Computed values

crystal & space group & case & method & remark & result & experiment \\
\hline
rhombohedral LiAgBr2 & R-3m & temperature: 300 & self-consistent phonons (a learned potential corrected by r2SCAN, on DFT's structure as the potential relaxed it when warm) & - & temperature above which the structure is dynamically stable by SCPH with a machine-learning potential corrected to r2SCAN 0.0 K & - \\
tetragonal LiBaCl3 & P4/mbm & - & time-dependent LDA & - & energy of the dominant peak in the electron energy-loss spectrum from time-dependent DFT 23.4 eV & - \\
triclinic C4H8O2N4 & P-1 & - & HSE06+D3 & - & calculated electronic band gap 3.02 eV & - \\
LuSCl & Pbcn & - & r2SCAN+rVV10 & - & V/N 29.1 Å^3/atom & - \\
rhombohedral CsCd(NO2)3 & R3 & - & r2SCAN meta-GGA & - & formation enthalpy -0.71 eV per atom & - \\
rhombohedral LaThP2 & R-3m & - & r2SCAN meta-GGA & - & transport spin polarisation Pt (negative for minority spin) 0.0 % & - \\
rhombohedral AgBi2MgO6 & R3 & - & r2SCAN meta-GGA & - & formation enthalpy -1.18 eV per atom & - \\
tetragonal Zn2SiSe4 & I-4 & - & HSE06 hybrid DFT & - & calculated electronic band gap 2.77 eV & - \\
trigonal CaMg2N2 & P-3m1 & temperature: 300, carriers: holes, doping: 19 & r2SCAN's bands with HSE06's correction to the gap (with spin-orbit coupling) & - & calculated band gap including spin-orbit coupling 3.28 eV & band gap = 3.25 eV (powder, optical reflectance) \\
tetragonal ThOTe & P4/nmm & temperature: 600 & scattering in proportion to the density of states in PBEsol with spin-orbit coupling & - & S (undoped, T = 600 K, τ⁻¹ ∝ DOS) -9 μV K⁻¹ & - \\
monoclinic Ca2PdCu2Zn4 & C2/m & - & PET-OMat, Reuss's bound at 300 K (on a structure that the potential relaxed and DFT didn't) & - & KR (300 K, MLIP) 60 GPa & - \\
monoclinic AlWO4 & C2/m & - & r2SCAN meta-GGA & - & magnetic moment 0.00 μB/atom & - \\
cubic In2TiF6 & Fm-3m & - & r2SCAN+rVV10 & - & formation enthalpy -2.85 eV per atom & - \\
RaPbF4 & Cm & - & HSE06 hybrid DFT & - & calculated minimum vertical gap between the valence and conduction bands 6.31 eV; calculated band gap including spin-orbit coupling 5.61 eV; density ρ 7.07 g/cm3; decomposition energy ΔEd (compound minus competing phases) 15 meV per atom & - \\
tetragonal SrHgTi2O6 & P42/nmc & gap: HSE06, wavelength: 589, thickness: 500 & r2SCAN with spin-orbit coupling, by independent particles and with the shift to HSE06's gap, at long wavelengths & - & index of refraction n(λ → ∞) at the independent-particle level with spin-orbit effects 2.42; long-wavelength birefringence in the independent-particle approximation with spin-orbit coupling 0.053 & - \\
Cs2PtP2 & Cmcm & - & DD-r2SCANH with spin-orbit coupling & - & calculated electronic band gap 1.91 eV & - \\
orthorhombic GaSi2P & Pmm2 & - & r2SCAN meta-GGA & - & V/N 20.2 Å^3/atom & - \\
hexagonal Zr3Nb2Al3B & P63/mcm & - & a learned potential, quasi-harmonic to first order, on a structure that the potential relaxed and DFT didn't & - & direction-averaged linear CTE at 300 K (MLIP) 6.8 ppm/K; MLIP-predicted mean CLTE, 300 K to 1000 K 7.4 ppm/K; MLIP-predicted mode-averaged Gruneisen parameter at T = 300 K 1.30; (∂P/∂T)_V at 300 K from a machine-learned interatomic potential 2.73 MPa/K; lattice thermal expansion coefficient (1/a)(da/dT) at 300 K with an ML potential 6.1 ppm/K; αb (300 K, MLIP) 6.1 ppm/K & - \\
Sr2UO5 & P21/c & - & r2SCAN meta-GGA & - & formation enthalpy -3.40 eV per atom & formation enthalpy = -2635.6 kJ/mol (298 K) \\
tetragonal BeGeP2 & P-4m2 & - & r2SCAN meta-GGA & - & V/N 17.5 Å^3/atom & - \\
wurtzite BN & - & - & r2SCAN meta-GGA & without LO-TO splitting & ω_max(Γ) 1146 cm-1 & BN (hexagonal, P63/mmc): highest zone-centre phonon = 1370 cm⁻¹ (Lorentz oscillator parameters from literature infrared data) \\
defect chalcopyrite HgGa2Te4 & - & - & r2SCAN+rVV10 & - & V/N 31.8 Å^3/atom & - \\
tetragonal FrLi(N3)2 & I-42d & - & r2SCAN+rVV10 & - & V/N 18.9 Å^3/atom & - \\
cubic KTlCl2 & Fm-3m & - & r2SCAN+rVV10 & without LO-TO splitting & ω_max(Γ) 146 cm-1 & - \\